First-principles data

hemimorphite (Zn4Si2O7(OH)2·H2O); SCAN; energy of formation: -1.88 eV/atom; vs lab value: formation enthalpy -3865 kJ/mol for Zn4Si2H4O10 (298.15 K, melt solution calorimetry)
AlB2-type MnB2 (space group P6/mmm); PBE; energy of formation: -0.30 eV/atom; vs lab value: formation enthalpy -63.4 kJ/mol (at 298 K, by high-temperature solution calorimetry)
orthorhombic PtSi (space group Pnma); PET-OMATPES (a learned potential that was trained on r²SCAN), at its own relaxed structure and not DFT's; energy of formation: -0.70 eV/atom; vs lab value: formation enthalpy -120 kJ/mol (298.15 K)
KSi2P3 (space group C2/c); rVV10; energy of formation: -0.38 eV/atom
β-Na2S2 (space group P6_3/mmc); BEEF-vdW, with its ensemble's spread; energy of formation: -0.90 eV/atom; vs lab value: formation enthalpy -398 kJ/mol (powder, 298.15 K, experimental value quoted from the National Bureau of Standards tables)
FeB-type HfSi (space group Pnma); optB86b-vdW; energy of formation: -0.81 eV/atom; vs lab value: formation enthalpy -142.26 kJ/mol
CsBa2SnS4Cl (space group P21/c); optB88-vdW; energy of formation: -1.75 eV/atom
orthorhombic cesium copper zirconium sulfide CsCuZrS3 (space group Cmcm); rVV10; energy of formation: -1.36 eV/atom
chalcopyrite CuAlTe2; r²SCAN+rVV10, corrected for spin-orbit coupling; energy of formation: -0.39 eV/atom
pyrite-type RhSe2 (space group Pa-3); vdW-DF-cx; energy of formation: -0.43 eV/atom
Ti2GeC MAX phase (space group P6_3/mmc); LAK; energy of formation: -0.77 eV/atom
hexagonal Be3Al2Si6O18 (space group P6/mcc); revPBE; energy of formation: -2.67 eV/atom; vs lab value: formation enthalpy -9007 kJ/mol (beryl, 298 K)
hedenbergite (CaFeSi2O6); RPBE; energy of formation: -2.33 eV/atom; vs lab value: formation enthalpy -2839 kJ/mol (clinohedenbergite, 298 K, assessed, adjusted to phase-equilibrium data)
trigonal Cs3Bi2I6Cl3 (space group P-3m1); PBE; energy of formation: -1.15 eV/atom
GdSi (space group Pnma); HSE06; energy of formation: -0.84 eV/atom
Ni31Si12 (space group P321); r²SCAN+D4; energy of formation: -0.49 eV/atom; vs lab value: formation enthalpy -1850 kJ/mol
monoclinic Rb4Ge(P2S6)2 (space group C2/c); vdW-DF3-opt2; energy of formation: -0.71 eV/atom
ilmenite NiTiO3 (space group R-3); rVV10; energy of formation: -2.29 eV/atom; vs lab value: formation enthalpy -287.35 kcal/mol, or -2.4921 eV/atom (298 K)
AlB2-type VB2 (space group P6/mmm); PET-OMat (a learned potential that was trained on PBE), at its own relaxed structure and not DFT's; energy of formation: -0.73 eV/atom; vs lab value: formation enthalpy -203.8 kJ/mol (hexagonal, 298 K)
AlB2-type CrB2 (space group P6/mmm); vdW-DF3-opt2; energy of formation: -0.35 eV/atom; vs lab value: formation enthalpy -0.449 eV/atom (298 K)
vysotskite (PdS); r²SCAN+D4; energy of formation: -0.50 eV/atom; vs lab value: formation enthalpy -18 kcal/mol (298 K)
orthorhombic PdSe2 (space group Pbca); vdW-DF-cx; energy of formation: -0.28 eV/atom
Nd2Te3 (space group Pnma); PBE+D3; energy of formation: -1.49 eV/atom; vs lab value: Nd2Te3 (phase not stated): formation enthalpy -190 kcal/mol, or -1.65 eV/atom (298 K)
Ti3SiC2 MAX phase; r2SCAN; energy of formation: -0.93 eV/atom